Simulation summary

1. BiLaO4 in C2/c: DFT (r2SCAN) highest phonon frequency ω_max 641 1/cm, highest long-wavelength LO phonon frequency ωLO 635 1/cm, arithmetic mean of the phonon frequencies 300 1/cm, equivalent Debye temperature for the first phonon frequency moment 576 K, largest phonon band gap 0 1/cm, vibrational energy at 0 K 55.8 meV atom⁻¹
2. Au3BiO6 in C2/m: DFT (r2SCAN) highest phonon frequency ω_max 707 1/cm, highest long-wavelength LO phonon frequency ωLO 702 1/cm, arithmetic mean of the phonon frequencies 318 1/cm, equivalent Debye temperature for the first phonon frequency moment 609 K, largest phonon band gap 51 1/cm, vibrational energy at 0 K 59.1 meV atom⁻¹
3. CuPSiZr in P4/nmm: DFT (r2SCAN) highest phonon frequency ω_max 370 1/cm, arithmetic mean of the phonon frequencies 232 1/cm, equivalent Debye temperature for the first phonon frequency moment 445 K, largest phonon band gap 0 1/cm, vibrational energy at 0 K 43.1 meV atom⁻¹, specific isochoric heat capacity cv at T = 298 K 0.417 J g⁻¹ K⁻¹
4. paraelectric P2S6Sn2: DFT (r2SCAN) highest phonon frequency ω_max 594 1/cm, highest long-wavelength LO phonon frequency ωLO 593 1/cm, arithmetic mean of the phonon frequencies 232 1/cm, equivalent Debye temperature for the first phonon frequency moment 446 K, largest phonon band gap 98 1/cm, vibrational energy at 0 K 43.2 meV atom⁻¹
5. Al2O14P4Sr in P-1: DFT (r2SCAN) highest phonon frequency ω_max 1306 1/cm, highest long-wavelength LO phonon frequency ωLO 1305 1/cm, arithmetic mean of the phonon frequencies 538 1/cm, equivalent Debye temperature for the first phonon frequency moment 1031 K, largest phonon band gap 144 1/cm, vibrational energy at 0 K 100.0 meV atom⁻¹
6. Na2AgP2O7 in C2/c: DFT (r2SCAN) highest phonon frequency ω_max 1214 1/cm, highest long-wavelength LO phonon frequency ωLO 1205 1/cm, arithmetic mean of the phonon frequencies 441 1/cm, equivalent Debye temperature for the first phonon frequency moment 846 K, largest phonon band gap 153 1/cm, vibrational energy at 0 K 82.0 meV atom⁻¹
7. PrCo(CN)6 in P63/mmc: DFT (r2SCAN) highest phonon frequency ω_max 2257 1/cm, arithmetic mean of the phonon frequencies 580 1/cm, equivalent Debye temperature for the first phonon frequency moment 1113 K, largest phonon band gap 1599 1/cm, vibrational energy at 0 K 107.9 meV atom⁻¹, specific isochoric heat capacity cv at T = 298 K 0.677 J g⁻¹ K⁻¹
8. F7FeSr2 in P21/c: r2SCAN+U highest phonon frequency ω_max 507 1/cm, highest long-wavelength LO phonon frequency ωLO 507 1/cm, arithmetic mean of the phonon frequencies 252 1/cm, equivalent Debye temperature for the first phonon frequency moment 483 K, largest phonon band gap 0 1/cm, vibrational energy at 0 K 46.8 meV atom⁻¹
9. FeO6Sc2Sn in P1: r2SCAN+U highest phonon frequency ω_max 688 1/cm, highest long-wavelength LO phonon frequency ωLO 687 1/cm, arithmetic mean of the phonon frequencies 353 1/cm, equivalent Debye temperature for the first phonon frequency moment 677 K, largest phonon band gap 6 1/cm, vibrational energy at 0 K 65.7 meV atom⁻¹
10. MgMn2Te4 in Fd-3m: r2SCAN+rVV10 highest phonon frequency ω_max 252 1/cm, arithmetic mean of the phonon frequencies 129 1/cm, equivalent Debye temperature for the first phonon frequency moment 248 K, largest phonon band gap 35 1/cm, vibrational energy at 0 K 24.0 meV atom⁻¹, specific isochoric heat capacity cv at T = 298 K 0.260 J g⁻¹ K⁻¹
11. full-Heusler HfNi2Sn: DFT (r2SCAN) highest phonon frequency ω_max 196 1/cm, arithmetic mean of the phonon frequencies 128 1/cm, equivalent Debye temperature for the first phonon frequency moment 246 K, largest phonon band gap 12 1/cm, vibrational energy at 0 K 23.8 meV atom⁻¹, specific isochoric heat capacity cv at T = 298 K 0.232 J g⁻¹ K⁻¹ [experiment: Debye temperature 280 K (calorimetric, low-temperature specific heat)]
12. CuGdOSe in P4/nmm: DFT (r2SCAN) highest phonon frequency ω_max 578 1/cm, highest long-wavelength LO phonon frequency ωLO 550 1/cm, arithmetic mean of the phonon frequencies 195 1/cm, equivalent Debye temperature for the first phonon frequency moment 374 K, largest phonon band gap 119 1/cm, vibrational energy at 0 K 36.3 meV atom⁻¹
13. Cr5MgSe8 in F-43m: DFT (r2SCAN) highest phonon frequency ω_max 301 1/cm, arithmetic mean of the phonon frequencies 175 1/cm, equivalent Debye temperature for the first phonon frequency moment 336 K, largest phonon band gap 14 1/cm, vibrational energy at 0 K 32.6 meV atom⁻¹, specific isochoric heat capacity cv at T = 298 K 0.356 J g⁻¹ K⁻¹
14. Ba6SnNb4O18 in R-3m: DFT (r2SCAN) highest phonon frequency ω_max 853 1/cm, highest long-wavelength LO phonon frequency ωLO 853 1/cm, arithmetic mean of the phonon frequencies 309 1/cm, equivalent Debye temperature for the first phonon frequency moment 592 K, largest phonon band gap 42 1/cm, vibrational energy at 0 K 57.4 meV atom⁻¹
15. CrSb2 in Pnnm: DFT (r2SCAN) (remark: may be too low, without LO-TO splitting) highest phonon frequency ω_max 262 1/cm
16. FNiO2 in C2221: r2SCAN+U (remark: may be too low, without LO-TO splitting) highest phonon frequency ω_max 1152 1/cm
17. BiGd6O12 in R-3: DFT (r2SCAN) (remark: may be too low, without LO-TO splitting) highest phonon frequency ω_max 617 1/cm
18. LaNiO2 in P4/mmm: r2SCAN+U (remark: may be too low, without LO-TO splitting) highest phonon frequency ω_max 607 1/cm
19. ScSi4B18C in C2/m: DFT (r2SCAN) highest phonon frequency ω_max 1126 1/cm, arithmetic mean of the phonon frequencies 631 1/cm, equivalent Debye temperature for the first phonon frequency moment 1211 K, largest phonon band gap 58 1/cm, vibrational energy at 0 K 117.4 meV atom⁻¹, specific isochoric heat capacity cv at T = 298 K 0.830 J g⁻¹ K⁻¹
20. GeNb2O6 in Cc: DFT (r2SCAN) highest phonon frequency ω_max 935 1/cm, highest long-wavelength LO phonon frequency ωLO 925 1/cm, arithmetic mean of the phonon frequencies 357 1/cm, equivalent Debye temperature for the first phonon frequency moment 684 K, largest phonon band gap 0 1/cm, vibrational energy at 0 K 66.3 meV atom⁻¹
21. Ti5Sn3 in P63/mcm: DFT (r2SCAN) highest phonon frequency ω_max 322 1/cm, arithmetic mean of the phonon frequencies 183 1/cm, equivalent Debye temperature for the first phonon frequency moment 351 K, largest phonon band gap 6 1/cm, vibrational energy at 0 K 34.0 meV atom⁻¹, specific isochoric heat capacity cv at T = 298 K 0.311 J g⁻¹ K⁻¹
22. InLa2Rh2 in P4/mbm: DFT (r2SCAN) highest phonon frequency ω_max 149 1/cm, arithmetic mean of the phonon frequencies 82 1/cm, equivalent Debye temperature for the first phonon frequency moment 157 K, largest phonon band gap 0 1/cm, vibrational energy at 0 K 15.2 meV atom⁻¹, specific isochoric heat capacity cv at T = 298 K 0.205 J g⁻¹ K⁻¹
23. Co3Fe2 in I4/mmm: DFT (r2SCAN) highest phonon frequency ω_max 324 1/cm, arithmetic mean of the phonon frequencies 230 1/cm, equivalent Debye temperature for the first phonon frequency moment 441 K, largest phonon band gap 0 1/cm, vibrational energy at 0 K 42.8 meV atom⁻¹, specific isochoric heat capacity cv at T = 298 K 0.389 J g⁻¹ K⁻¹
24. Cu3PO4 in I-42m: DFT (r2SCAN) (remark: has imaginary modes; may be too low, without LO-TO splitting) highest phonon frequency ω_max 1018 1/cm
25. Ag2S4SnTi in Pmn21: DFT (r2SCAN) highest phonon frequency ω_max 453 1/cm, highest long-wavelength LO phonon frequency ωLO 451 1/cm, arithmetic mean of the phonon frequencies 168 1/cm, equivalent Debye temperature for the first phonon frequency moment 322 K, largest phonon band gap 109 1/cm, vibrational energy at 0 K 31.2 meV atom⁻¹
26. K2S6Sc2Sn in C2/m: r2SCAN+rVV10 highest phonon frequency ω_max 375 1/cm, highest long-wavelength LO phonon frequency ωLO 375 1/cm, arithmetic mean of the phonon frequencies 199 1/cm, equivalent Debye temperature for the first phonon frequency moment 382 K, largest phonon band gap 0 1/cm, vibrational energy at 0 K 37.0 meV atom⁻¹
27. In2O5Si in Pnnm: DFT (r2SCAN) highest phonon frequency ω_max 995 1/cm, arithmetic mean of the phonon frequencies 414 1/cm, equivalent Debye temperature for the first phonon frequency moment 794 K, largest phonon band gap 52 1/cm, vibrational energy at 0 K 76.9 meV atom⁻¹, specific isochoric heat capacity cv at T = 298 K 0.420 J g⁻¹ K⁻¹
28. Cs2O2Pt in I4/mmm: r2SCAN+rVV10 highest phonon frequency ω_max 781 1/cm, arithmetic mean of the phonon frequencies 188 1/cm, equivalent Debye temperature for the first phonon frequency moment 360 K, largest phonon band gap 467 1/cm, vibrational energy at 0 K 34.9 meV atom⁻¹, specific isochoric heat capacity cv at T = 298 K 0.226 J g⁻¹ K⁻¹
29. NiO6ScTe in P42nm: r2SCAN+U (remark: may be too low, without LO-TO splitting) highest phonon frequency ω_max 763 1/cm
30. B4InO7 in Pmn21: DFT (r2SCAN) highest phonon frequency ω_max 1319 1/cm, arithmetic mean of the phonon frequencies 636 1/cm, equivalent Debye temperature for the first phonon frequency moment 1219 K, largest phonon band gap 0 1/cm, vibrational energy at 0 K 118.2 meV atom⁻¹, specific isochoric heat capacity cv at T = 298 K 0.571 J g⁻¹ K⁻¹
31. NiAl2GeO6 in R3: r2SCAN+U highest phonon frequency ω_max 790 1/cm, highest long-wavelength LO phonon frequency ωLO 790 1/cm, arithmetic mean of the phonon frequencies 450 1/cm, equivalent Debye temperature for the first phonon frequency moment 864 K, largest phonon band gap 12 1/cm, vibrational energy at 0 K 83.7 meV atom⁻¹
32. O6Si2Sn in C2/c: DFT (r2SCAN) highest phonon frequency ω_max 1210 1/cm, highest long-wavelength LO phonon frequency ωLO 1210 1/cm, arithmetic mean of the phonon frequencies 505 1/cm, equivalent Debye temperature for the first phonon frequency moment 969 K, largest phonon band gap 42 1/cm, vibrational energy at 0 K 94.0 meV atom⁻¹